According to r2SCAN meta-GGA, Al2B5N6P in R3m (-1.5% biaxial strain in the (0001) plane) has a lowest optical phonon at the zone centre (negative if imaginary) of 112.0 cm⁻¹.
At the MACE-MPA-0 (machine-learned potential) level, LuMgPO in R-3m shows an elastic constant C44 of 71.07 GPa, a Poisson's ratio (Hill average) of 0.261, a longitudinal speed of sound in a polycrystal of 5.334 km/s, a transverse speed of sound in a polycrystal of 3.032 km/s and an elastic Debye temperature of 391.7 K.
At the HSE06 hybrid DFT level, Sc2SbSe in P4/mmm shows a bulk modulus of 79 GPa.
At the r²SCAN-L level, ordered In1.5Ga0.5BP3 in P3m1 shows an energy of formation of -0.05 eV/atom.
At the DFT (PBEsol) level, Li2HgSiSe4 in I-42m shows a theoretical band gap of 1.25 eV.
At the SevenNet-l3i5 (machine-learned potential) level, BaLaAgS3 in Cmcm shows a shear modulus (Hill average) of 15.89 GPa, a Young's modulus (Hill average) of 42.67 GPa, a Poisson's ratio (Hill average) of 0.343, a longitudinal speed of sound in a polycrystal of 3.657 km/s, a transverse speed of sound in a polycrystal of 1.788 km/s and an elastic Debye temperature of 199.9 K.
At the rev-vdW-DF2 level, SrPt3P in I4mm (using the CaPt3P cell parameters) shows a density of states within about 0.2 eV of the Fermi level of 0.601 states/eV per atom.
According to PBEsol+D3(BJ), tellurium trioxide (TeO3) in R-3c ([0001] axis strained by +3%, remaining dimensions unchanged) has a theoretical band gap of 1.19 eV. As measured, unstrained TeO3 (VF3-type rhombohedral (phase I, beta-TeO3), R-3c) has a band gap of 3.25 eV (powder).
According to BLYP, PtSbTe in Pmn21 has a density of states within about 0.2 eV of the Fermi level of 0.534 states/eV per atom.
At the HSE06 hybrid DFT level, InZn5 in P4/mmm shows a density of states within about 0.2 eV of the Fermi level of 0.278 states/eV per atom.
At the SevenNet-l3i5 (machine-learned potential) level, ScTlSnBr6 in P312 shows an energy of formation of -1.33 eV/atom.
According to DFT (PBEsol), ReAlSn in I4mm has a lowest optical phonon at the zone centre (negative if imaginary) of 152.8 cm⁻¹, a mean lattice thermal conductivity at 300 K of 17.38 W/(m K), a lattice thermal conductivity across the c axis at 300 K of 17.85 W/(m K), a lattice thermal conductivity along the c axis at 300 K of 16.44 W/(m K) and a mean lattice thermal conductivity at 300 K with a single isotope of each element of 18.10 W/(m K).
At the WC level, ordered Ti3ZnAl0.5In1.5 in I4mm shows a density of states within about 0.4 eV of the Fermi level of 0.930 states/eV per atom.
At the r2SCAN meta-GGA level, Co4CuAgAl2 in Cmmm ((001) biaxial strain, ε = +4.5%) shows a theoretical band gap of 0.00 eV.
According to r²SCAN+SOC, Ti6Nb2CN in Fm-3m has an energy of formation of -0.59 eV/atom.
At the HSE12s level, ordered AlP0.25As0.5Sb0.25 in R3m (at 3 GPa) shows a theoretical band gap of 0.84 eV.